First-principles data

ordered LaAl0.5Ga0.5O3 [R-3]
functional: HSE06
volume: 11 Å³ per atom

ordered InP0.5As0.5 [R3m], biaxially strained by +3% in the (0001) plane
functional: PBEsol+D3
volume: 28 Å³ per atom

Y5Zn [P4/mmm]
functional: r2SCAN
volume: 30 Å³ per atom

RbAu3Te2 [P-3m1]
functional: optPBE-vdW
remark: doubtful: it relaxed to a cell whose proportions differ from the given one's by over 8%
volume: 35 Å³ per atom

Cu3Te2 [P-3m1]
functional: rMS-RPBEl
volume: 19 Å³ per atom

NbWB [Cmcm]
functional: PET-MAD-S 1.6 (machine-learned potential)
volume: 13 Å³ per atom

ScZrRhCu [F-43m], biaxially strained by +2.25% in the (001) plane
functional: r2SCAN
volume: 17 Å³ per atom

ordered Sn0.5Ge0.25Si0.25 [P-4m2]
functional: LDA
volume: 27 Å³ per atom

BaAl2O4 [Ama2]
functional: AM05
volume: 15 Å³ per atom
measured: BaAl2O4 (P6322): volume = 14.88 Å³/atom (diffraction)

D022 NbAl3
functional: PET-MAD-S 1.6 (machine-learned potential)
volume: 16 Å³ per atom

TaMo [Fd-3m]
functional: PBEsol
volume: 16 Å³ per atom

B20 PtAl
functional: HSE06
volume: 14 Å³ per atom

beta-Sn, biaxially strained by +1.6% in the (100) plane
functional: HSE06
volume: 28 Å³ per atom
measured: unstrained Sn (I41/amd): volume = 27.05 Å³/atom (diffraction)

SrAg2Se2 [P-3m1]
functional: PET-OMAD-S (machine-learned potential)
volume: 24 Å³ per atom

ordered Hg0.2Zn0.8S0.2Se0.8 [I-4m2]
functional: PET-OMAD-S+D3(BJ) (machine-learned potential)
volume: 22 Å³ per atom

TiNbRu4Al2 [P4/mmm]
functional: PBEsol
volume: 14 Å³ per atom

NiPtF6 [R-3], biaxially strained by +1.5% in the (10-10) plane
functional: r2SCAN+rVV10
volume: 12 Å³ per atom
measured: unstrained NiPtF6 (R-3): volume = 12.00 Å³/atom (diffraction)

L12 CrNi3
functional: HSE12s
remark: doubtful: the cell isn't fully relaxed
volume: 14 Å³ per atom

BaCuSnSb [Cmcm]
functional: PBEsol
volume: 26 Å³ per atom

SrLaAu2P2 [P-3m1]
functional: r2SCAN+rVV10+SOC
volume: 22 Å³ per atom

MgTaNi2 [P4/mmm]
functional: r2SCAN
volume: 15 Å³ per atom

Ca2PdAu [Immm]
functional: PBEsol
volume: 22 Å³ per atom

IrC [P63/mmc]
functional: HSE06
volume: 10 Å³ per atom

TiCo7 [Fm-3m]
functional: MACE-MPA-0 (machine-learned potential)
volume: 11 Å³ per atom